Simulation summary

MS-B86bl run on orthorhombic HfNiSi₃Zr in Amm2 finished: DOS within ~0.2 eV of EF = 0.554 states/eV per atom
SCAN run on tetragonal AgPt₂SnSr in I4̄m2, on the lattice of SrMgPt2Sn finished: DOS within ~0.2 eV of EF = 0.458 states/eV per atom
r2SCAN run on tetragonal AuTiZn in P4mm finished: DOS within ~0.2 eV of EF = 0.535 states/eV per atom, DOS spin polarization near EF = 18.11 %, largest single-site spin moment (m_max) = 0.816 Bohr magnetons, orientationally averaged unscreened plasma frequency = 5.021 eV, ωp (basal plane) = 5.538 eV, c-axis Drude plasma frequency = 3.781 eV
HISS run on tetragonal Co₃Ga₄Mn in P4/mmm, +3% uniaxial strain along [001] finished: DOS within ~0.2 eV of EF = 0.260 states/eV per atom, DOS spin polarization near EF = -33.71 %, largest single-site spin moment (m_max) = 4.331 Bohr magnetons, strain energy = 3.030 meV/atom, uniaxial stress σ (positive in tension) = -1.867 GPa
r2SCAN run on tetragonal CaGa₄Zn₂ in I4/mmm finished: DOS within ~0.2 eV of EF = 0.273 states/eV per atom
r2SCAN+SOC run on orthorhombic ordered YIn₁.₅Al₁.₅ in Pmmm finished: DOS within ~0.2 eV of EF = 0.409 states/eV per atom
LDA (VWN) run on C54 Ge₂Ti finished: DOS within ~0.2 eV of EF = 0.372 states/eV per atom
mBEEF run on V3Ru in Cmcm, on the lattice of Ti3Ru finished: DOS within ~0.2 eV of EF = 0.697 states/eV per atom
HSE06 run on V2Ru in P-3m1 finished: DOS within ~0.2 eV of EF = 0.306 states/eV per atom, Hill-averaged shear modulus GH = 120.6 GPa, Hill-averaged Young's modulus = 314.9 GPa, elastic stiffness constant C11 = 420.6 GPa, elastic stiffness constant C12 = 181.1 GPa, elastic stiffness constant C13 = 208.2 GPa
OFR2 run on trigonal AsCuSe in P3̄m1 finished: DOS within ~0.2 eV of EF = 0.298 states/eV per atom
PBEsol run on tetragonal AlPPt₅ in P4/mmm finished: DOS within ~0.2 eV of EF = 0.146 states/eV per atom
r2SCAN+SOC run on rhombohedral Al₃Ga₂N₃P₂ in R3m finished: DOS within ~0.2 eV of EF = 0.059 states/eV per atom
WC run on cubic SrYZn₂ in Fm3̄m finished: DOS within ~0.2 eV of EF = 0.665 states/eV per atom, average Fermi velocity = 4.533 10⁵ m/s
r2SCAN+SOC run on rhombohedral ordered Sn₀.₉Si₀.₁ in R3m, +3% biaxial strain in the (0001) plane finished: DOS within ~0.2 eV of EF = 0.060 states/eV per atom
HSE06 run on cubic CMn₃Zn in Pm3̄m, -2.4% biaxial strain in the (110) plane finished: DOS within ~0.2 eV of EF = 0.117 states/eV per atom, DOS spin polarization near EF = 27.16 %, largest single-site spin moment (m_max) = 3.641 Bohr magnetons, strain energy = 13.81 meV/atom, mean in-plane stress σ∥ (positive = tensile) = -7.038 GPa [measured: unstrained CMn3Zn (Pm-3m): ordered moment 1.3 μB (powder, for Mn, 295 K, neutron diffraction)]
BEEF-vdW run on La2IrTe in R-3m finished: DOS within ~0.2 eV of EF = 0.694 states/eV per atom, average Fermi velocity = 3.855 10⁵ m/s, Hill-averaged shear modulus GH = 27.29 GPa, Hill-averaged Young's modulus = 71.15 GPa, elastic stiffness constant C11 = 95.38 GPa, elastic stiffness constant C12 = 38.39 GPa
LDA run on W2S in P4/nmm finished: DOS within ~0.2 eV of EF = 0.584 states/eV per atom
HISS run on tetragonal CuHfMoZr in P4mm finished: DOS within ~0.2 eV of EF = 0.687 states/eV per atom, average Fermi velocity = 4.745 10⁵ m/s
HISS run on rhombohedral Au₂GaSr in R3̄m finished: DOS within ~0.2 eV of EF = 0.326 states/eV per atom, average Fermi velocity = 10.25 10⁵ m/s, Hill-averaged shear modulus GH = 25.06 GPa, Hill-averaged Young's modulus = 65.80 GPa, Poisson's ratio (Hill) = 0.313, isotropic aggregate VP = 3.111 km s⁻¹
r2SCAN+SOC run on SrCuO2 in Cmcm, -2% biaxial strain in the (010) plane (remark: doubtful: a missing or small moment may come from starting with too little spin, or none) finished: DOS within ~0.2 eV of EF = 0.171 states/eV per atom
r2SCAN run on LaPtNiSi in R3m, on the lattice of LaPtNiAl finished: DOS within ~0.2 eV of EF = 0.450 states/eV per atom, average Fermi velocity = 6.022 10⁵ m/s, orientationally averaged unscreened plasma frequency = 4.942 eV, ωp (basal plane) = 5.629 eV, c-axis Drude plasma frequency = 3.146 eV, orientation-averaged ρλ product = 13.27 10⁻¹⁶ Ω m²
LDA run on hexagonal AlNSc₃ in P6₃/mmc finished: DOS within ~0.2 eV of EF = 0.817 states/eV per atom
HSE06 run on BaAgAl2Si in Imm2, on the lattice of BaMgAl2Si finished: DOS within ~0.2 eV of EF = 0.252 states/eV per atom
PBEsol run on monoclinic Ag₂Ru₄TaW in C2/m finished: DOS within ~0.2 eV of EF = 0.777 states/eV per atom, Hill-averaged shear modulus GH = 130.0 GPa, Hill-averaged Young's modulus = 336.2 GPa, Poisson's ratio (Hill) = 0.293, isotropic aggregate VP = 5.647 km s⁻¹, speed of sound (shear waves, polycrystal) = 3.055 km s⁻¹
r2SCAN-L run on hexagonal AlN₂STi₄ in P6̄m2, on the lattice of Ti4AlC2S finished: DOS within ~0.2 eV of EF = 0.559 states/eV per atom
PBEsol run on infinite-layer LaNiO₂, -2.4% biaxial strain in the (001) plane finished: DOS within ~0.2 eV of EF = 0.317 states/eV per atom, average Fermi velocity = 5.080 10⁵ m/s, largest single-site spin moment (m_max) = 0.083 Bohr magnetons, strain energy = 20.50 meV/atom, mean in-plane stress σ∥ (positive = tensile) = -10.97 GPa, DOS spin polarization near EF = -5.02 %
r2SCAN run on BaAg2Si2 in I4/mmm, +2% biaxial strain in the (110) plane finished: DOS within ~0.2 eV of EF = 0.348 states/eV per atom, strain energy = 6.910 meV/atom, mean in-plane stress σ∥ (positive = tensile) = 2.491 GPa
r2SCAN+D3(BJ)+SOC run on PdPtAgGa in I4/mmm, -1% biaxial strain in the (001) plane finished: DOS within ~0.2 eV of EF = 0.245 states/eV per atom, strain energy = 1.620 meV/atom, mean in-plane stress σ∥ (positive = tensile) = -1.710 GPa
rVV10 run on trigonal S₂Se₂Te₂Zr₃ in P3m1 finished: DOS within ~0.2 eV of EF = 0.251 states/eV per atom, Hill-averaged shear modulus GH = 19.59 GPa, Hill-averaged Young's modulus = 49.09 GPa, elastic stiffness constant C11 = 91.53 GPa, elastic stiffness constant C12 = 21.50 GPa, elastic stiffness constant C13 = 13.13 GPa
r2SCAN run on cubic Co₃Ni in Pm3̄m, at 6 GPa finished: DOS within ~0.2 eV of EF = 0.758 states/eV per atom, DOS spin polarization near EF = -68.22 %, largest single-site spin moment (m_max) = 1.947 Bohr magnetons
LDA run on hexagonal Au₂Ta in P6₃/mmc, on the lattice of TaRh2 finished: DOS within ~0.2 eV of EF = 0.544 states/eV per atom
HSE06 run on tetragonal AsHf in P4/nmm finished: DOS within ~0.2 eV of EF = 0.406 states/eV per atom, average Fermi velocity = 7.217 10⁵ m/s